Compound & Symmetry & System & lab value & Method & Remark & Result \\
\hline
C6H6In2F2O4 & P-1 & pressure: 1 GPa & - & HSE06+D3 & - & mean electron mass 0.90 m_e \\
W3S2Se4 & P3m1 & uniaxial ε_[11-20] = +1.5%, ε_⊥ = 0 & - & HSE06+D3 & - & mean electron mass 0.36 m_e \\
NaK2NF6 & Fm-3m & - & - & r²SCAN+D3(BJ) & doubtful & hole mass (harmonic mean over directions) 6.789 m_e \\
Nb2TiZr3Ge4 & Amm2 & - & - & HSE06 & - & volume 18 Å³/atom \\
ZnPb2S2Se & Cmc2_1 & - & - & LDA & doubtful: it includes the strain energy of another functional's geometry & energy of formation -0.5 eV/atom \\
SnIn4S4 & Pa-3 & constrained to the In4SnSe4 lattice & - & LDA & - & mean electron mass 0.14 m_e \\
Pt2SnV2Te10 & Cm & - & - & rVV10 & - & energy of formation -0.2 eV/atom \\
cubic SrTiO3 & Pm-3m & -2.4% biaxial strain in the (111) plane & unstrained SrTiO3 (perovskite, Pm-3m): smallest direct gap = 3.75 eV (ellipsometry) & LDA (VWN) & - & calculated smallest direct gap 2.019 eV \\